Computed values

According to HSE06, Y₅Ge in C2/m (remark: doubtful: the average over energy may be far from the value at the Fermi level itself, and can even change the other way) has a mean density of states in a window of roughly ±0.2 eV centred on E_F of 1.163 states/eV per atom.
According to RS-DDH, BeCu₂BrCl₃ in Cm (-2.4% biaxial strain parallel to (010), zero out-of-plane strain) has a calculated smallest valence-to-conduction band gap at the same k-point of 4.908 eV.
At the HISS level, Ca₆ZrSe₈ in Fm3̄m (-1.2% equibiaxial strain in (111)) shows a calculated bandgap energy of 2.9 eV.
At the r2SCAN level, GaAlAsSb in P3m1 shows a mean atomic volume of 26 Å³/atom.
According to PBEsol, NaLi₂S₉ in Imm2 has a mean atomic volume of 20 Å³/atom.
According to HSE06, Ta2W3CN4 in P3m1 has a mean atomic volume of 10 Å³/atom.
At the optB86b-vdW level, rock-salt scandium monosulfide (uniaxial strain ∥ [001]: -0.75%) shows a mean atomic volume of 17 Å³/atom. As measured, unstrained ScS (Fm-3m) has a volume of 17.23 Å³/atom (diffraction).
At the HLE16 level, NaTlCdTe₂ in C2/m shows an electron effective mass of 0.37 m_e.
According to AM05, SrMn₂Sb₂ in P3̄m1 (-2% equibiaxial strain in (0001)) (remark: not the ground state) has a total magnetic moment per atom of 1.3 Bohr magnetons per atom.
According to PET-OMat-S (machine-learned potential), Ir₂NiAg₂ in R3̄m has a mean atomic volume of 15 Å³/atom.
According to HSE06, BaZnGa in P4/nmm (remark: doubtful: it includes the strain energy of another functional's geometry) has a ΔE_f of -0.3 eV/atom.
According to PBEsol, MoNi2 in Cmcm has a mean density of states in a window of roughly ±0.2 eV centred on E_F of 0.840 states/eV per atom, a VRH shear modulus G of 98.08 GPa, a Young's modulus (Voigt–Reuss–Hill average) of 261.3 GPa, a Poisson's ratio (Voigt–Reuss–Hill average) of 0.332, an aggregate compressional wave velocity V_P of 6.271 km/s and a polycrystalline transverse sound velocity of 3.143 km/s.
According to MS0, half-Heusler ZrRhBi has an electron effective mass of 1.56 m_e.
According to HSE06, InAl3AsSb3 in Cm (+2% biaxial strain in the (001) plane) has a lowest zone-center optical phonon frequency (negative if imaginary) of 46.62 cm⁻¹.
At the PET-OMAD-S (machine-learned potential) level, Ni2In-type calcium hydride in P6₃/mmc (unrelaxed symmetry: Cmcm) shows a ΔE_f of -0.6 eV/atom. As measured, CaH2 (orthorhombic, C29 type, Pnma) has a formation enthalpy of -45.1 kcal/mol, or -0.652 eV/atom.
At the HSE12 level, Y₃Zr₃SbAs₅ in Cm shows a calculated bandgap energy of 0.0 eV.
At the r2SCAN level, HfZr2SiC4 in P3m1 (remark: doubtful) shows a total (electronic + ionic) dielectric constant of 19.
At the evGW0@r2SCAN level, Sn₄GeS₄Se₆ in P3m1 shows a calculated bandgap energy of 0.8 eV.
At the PBEsol level, KSc₂BiO₆ in R3 (at 8 GPa) (remark: without LO-TO splitting) shows a highest-frequency Γ mode without LO–TO splitting of 714 cm⁻¹.
At the PBEsol level, KAg₄NBr₂ in R3̄m shows a ΔE_f of 0.0 eV/atom.
According to HSE06, PdRh₂Zn in I4̄m2 has a calculated bandgap energy of 0.0 eV.
According to PBEsol+DMFT, MgPtNiAl in F-43m has a largest paramagnetic-state d-shell local moment at long times of 0.108 μB, an instantaneous d-shell moment (maximum over sites) of 0.924 μB and a m*/m_band of 1.220.
According to Stillinger-Weber (force field), ZnS in P42/mnm has a mean atomic volume of 22 Å³/atom. In the lab, ZnS (4-layer polytype, P63mc) shows a volume of 19.81 Å³/atom (diffraction).
According to MGGAC, ZrTiVS₆ in P3m1 has a calculated bandgap energy of 0.0 eV.